Computed values

Q: What does r2SCAN+U give for orthoferrite ytterbium ferrite in Pnma?
A: The formation energy is -2.63 eV per atom.

Q: What does LAK give for L21-AlTiNi2?
A: The cell volume per atom is 13.0 Å³ per atom.

Task: estimate the vdW-DF-cx result for GdRu2 in P63/mmc.
Answer: cell parameter a 5.212 Å and c lattice constant 8.894 Å
Experimentally, it has a = 5.276, c = 8.904 Å (MgZn2 type (C14)).

Task: estimate the PET-OMATPES (a learned potential that was trained on r2SCAN), at its own relaxed structure and not DFT's result for molybdenum diiodide (MoI2) in Cmce.
Answer: cell volume per atom 37.3 Å³ per atom
In the lab, it shows a volume of 34.64 Å³/atom (diffraction).

Q: What does PBEsol give for BeI2 in I41/acd?
A: The cell volume per atom is 33.8 Å³ per atom.
As measured, it has a volume of 33.01 Å³/atom (diffraction).

Task: estimate the DD-RSH-CAM with spin-orbit coupling result for K2NiF4-type strontium orthotitanate (geometry: r2SCAN).
Answer: calculated direct band gap 5.04 eV

Task: estimate the evGW0 result for orthorhombic I in Cmce (on the r2SCAN+rVV10 structure).
Answer: calculated bandgap energy 2.08 eV
In the lab, it shows a band gap of 1.25 eV.

Task: estimate the LDA result for alpha-vanadium pentoxide in Pmmn.
Answer: cell volume per atom 11.6 Å³ per atom
Experimentally, V2O5 (Pmmn) has a volume of 12.91 Å³/atom (diffraction).

Task: estimate the rVV10 result for iron orthogermanate (Fe2GeO4) in Fd-3m.
Answer: cell volume per atom 10.9 Å³ per atom
As measured, it has a volume of 10.63 Å³/atom (diffraction).

Task: estimate the PBE result for Gd3Ga5O12 garnet.
Answer: cell parameter a 12.517 Å
Measurements on it find a = 12.377 Å.

Task: estimate the r²SCAN result for Fe3P in I-4.
Answer: c33 286 GPa, c44 83.7 GPa and c66 109 GPa

Q: What does G0W0 and the Bethe-Salpeter equation, for the lowest exciton, which may be dark or indirect give for NaCl-type barium telluride (after r2SCAN+rVV10 structural relaxation) (remark: estimated for the indirect exciton, with the direct one at 3.24 eV)?
A: The calculated optical band gap energy is 2.84 eV.

Task: estimate the optB86b-vdW result for scheelite-type PbWO4 in I41/a.
Answer: bulk modulus B0 73 GPa
Experimentally, it has a bulk modulus of 64 GPa (scheelite, 298 K, isothermal, K' fixed at 4, high-pressure X-ray diffraction).

Q: What does B3LYP give for palladium hydride (PdH) in Fm-3m?
A: The c33 is 163 GPa, the c44 is 63.2 GPa and the c66 is 63.2 GPa.

Task: estimate the revPBE result for MgB4 in Pnma.
Answer: cell volume per atom 9.1 Å³ per atom
In the lab, it shows a volume of 9.04 Å³/atom (diffraction).

Q: What does revPBE give for Mn5Si3O12 in Ia-3d?
A: The formation energy is -1.89 eV per atom.